First-principles data

[PET-OMat-S (machine-learned potential)] Nb4WSi3 (space group I4/mcm, No. 140): volume = 15.9 Å^3/atom
[DFT (PBEsol)] Sc5Zn4Al (space group P4/mmm, No. 123): volume = 18.2 Å^3/atom
[DFT (r2SCAN)] AuGa2 (space group Fm-3m, No. 225): volume = 18.9 Å^3/atom; vs measured: volume = 18.57 Å³/atom (diffraction)
[DFT (r2SCAN)] Co5GeSi4 (space group P4/m): volume = 10.8 Å^3/atom
[PET-OMAD-S (machine-learned potential)] Ca3RhCu (space group Pmmn, No. 59): volume = 24.2 Å^3/atom
[DFT (r2SCAN)] Ta6Al7 (space group R-3m, No. 166): volume = 16.1 Å^3/atom
[DFT (r2SCAN)] Sr2ZnAl3 (space group Cm, No. 8): volume = 24.7 Å^3/atom
[DFT (r2SCAN)] TlAuI6 (space group C2/m): volume = 42.5 Å^3/atom